Calculated properties

When AcScTeO6 (P312) (ε_[0001] = -2%, uniaxial) is calculated with revTPSS, the total energy per atom referenced to zero strain is 2.215 meV per atom and the applied uniaxial stress (σ > 0 for tension) is -2.066 GPa.

When CoNiGe2Si2 (R-3m) is calculated with PET-OMat-S (machine-learned potential), the ΔE_f is -0.3 eV/atom.

We ran r2SCAN on Al3GaN4 (P-4m2) and found that its computed VBM–CBM gap is 3.8 eV. Experimentally, Al0.75Ga0.25N (alloy, wurtzite, P63mc) has a band gap of 5.25 eV (film, 300 K, deep-UV photoluminescence).

We ran PBEsol on Ti3MoN4 (P-6m2) and found that its average volume per atom is 10 Å³ per atom.

When delafossite cuprous ferrite is calculated with HISS, the computed VBM–CBM gap is 2.3 eV. When it is measured, the band gap is 1.5 eV (p-type).

We ran mBEEF on MgCd4S5 (R3m) and found that its average volume per atom is 25 Å³ per atom.

When WVSiGe3 (Cm) is calculated with LAK, the computed VBM–CBM gap is 0.0 eV.

We ran r2SCAN on Li2InGaTe4 (I-4) and found that its average volume per atom is 32 Å³ per atom.

We ran AM05 on Ti6GaAs2 (P-62m) and found that its average DOS within approximately ±0.2 eV of the Fermi level is 0.423 states/eV per atom.

We ran SCAN on Y6AlSn (P4/mmm) and found that its average DOS within approximately ±0.2 eV of the Fermi level is 1.292 states/eV per atom.

We ran HSE06 on NiTa7 (P4/mmm) and found that its ΔE_f is 0.0 eV/atom.

When MgCu4P2 (P42/mnm) is calculated with PET-OMAD-S (machine-learned potential), the elastic constant C44 is 38.25 GPa, the VRH Poisson's ratio is 0.358, the longitudinal sound velocity v_l (polycrystalline) is 5.216 km/s, the polycrystalline transverse sound velocity is 2.455 km/s and the Debye temperature from elastic wave velocities is 347.5 K.

We ran PBEsol on Ta2Nb3TiC6 (P3m1) and found that its elastic constant C33 is 557.4 GPa, its elastic constant C44 is 251.2 GPa, its VRH Poisson's ratio is 0.220, its longitudinal sound velocity v_l (polycrystalline) is 7.912 km/s, its polycrystalline transverse sound velocity is 4.738 km/s and its Debye temperature from elastic wave velocities is 705.7 K.

When aluminum nitride (R3m) (external pressure of 5 GPa) is calculated with HSE06+BSE (remark: doubtful: the reference from which the result counts may be unsound), the lowest direct exciton binding energy is 0.355 eV. In the lab, AlN (wurtzite, P63mc) at ambient pressure shows an exciton binding energy of 57 meV.

We ran r2SCAN+rVV10+SOC on LaLuCo2Si2 (Imma) (ε_[100] = +1.2%, uniaxial) and found that its average DOS within approximately ±0.4 eV of the Fermi level is 0.511 states/eV per atom.

We ran r2SCAN on ScW2Si2 (P4/mbm) and found that its ΔE_f is -0.3 eV/atom.

When scheelite-type strontium molybdate (+1.5% (001) biaxial strain) is calculated with r2SCAN (remark: without LO-TO splitting), the highest optical phonon frequency at Γ is 897 1/cm. In experiments on unstrained SrMoO4 (I41/a), the highest zone-centre phonon is 887 cm⁻¹ (powder, Raman).

We ran M06-HF on NaLiAl2Te4 (I-4) and found that its computed VBM–CBM gap is 7.5 eV.

When ZrCoSi (P4/nmm) is calculated with OFR2, the average DOS within approximately ±0.4 eV of the Fermi level is 0.701 states/eV per atom.

We ran MACE-MPA-0 (machine-learned potential) on MgZn4SeTe4 (Imm2) (remark: without LO-TO splitting) and found that its highest optical phonon frequency at Γ is 271 1/cm.

We ran r2SCAN on Cu2Hg2Ga2TeS5 (P1) (constrained to the Cu2Hg2In2TeS5 lattice) and found that its mean nearest-neighbour (NN) spacing is 2.407 Å and its avg. NN distance at the Ga site (4 neighbors) is 2.427 Å.

We ran rigid-ion Morse (force field) on BaMg4O5 (C2/m) and found that its K_0 is 95 GPa.

We ran PBEsol on Pd6CuAu2Zn3 (Cmmm) (at 5 GPa) and found that its average DOS within approximately ±0.4 eV of the Fermi level is 0.289 states/eV per atom.

When orthorhombic yttrium indium oxide (sheared by +0.75% between the [001] and [010] axes) is calculated with PBEsol, the lowest q = 0 optical phonon frequency ν_opt (minus sign if imaginary) is 29.45 1/cm, the average ε_∞ is 4.664 and the direction-averaged n(0) is 2.160.

We ran vdW-DF-cx on NaLiMgSe2 (I-4m2) and found that its orientationally averaged effective hole mass (harmonic average) is 0.768 m_e.

We ran GFN1-xTB (tight binding) on 2H-tungsten diselenide (ε_[0001] = -1%, uniaxial) and found that its average volume per atom is 19 Å³ per atom. In experiments on unstrained WSe2 (P63/mmc), the volume is 20.15 Å³/atom (diffraction).

When YGaH6 (R-3m) (+1% (0001) biaxial strain) is calculated with PET-OMAD-S (machine-learned potential) (remark: without LO-TO splitting), the highest optical phonon frequency at Γ is 1531 1/cm.

We ran HSE06 on SnSe2O6 (P2_1/c) (-1.2% (100) biaxial strain) and found that its maximum distance from O to its first-shell neighbors is 1.703 Å and its relative change in the (100) interplanar spacing is 0.809 %.

When SrCdSi (I-4m2) is calculated with LDA (remark: doubtful: it includes the strain energy of another functional's geometry), the ΔE_f is -0.4 eV/atom.

When Li2Sr2BrCl5 (P1) (constrained to the Li2Ca2BrCl5 lattice) is calculated with MACE-MPA-0 (machine-learned potential) (remark: without LO-TO splitting), the highest optical phonon frequency at Γ is 300 1/cm.

When ZnLaScCd (F-43m) is calculated with HSE03 (remark: without LO-TO splitting), the highest optical phonon frequency at Γ is 153 1/cm.

When Au4SnSb (P4mm) is calculated with PBEsol, the lowest q = 0 optical phonon frequency ν_opt (minus sign if imaginary) is 34.39 1/cm.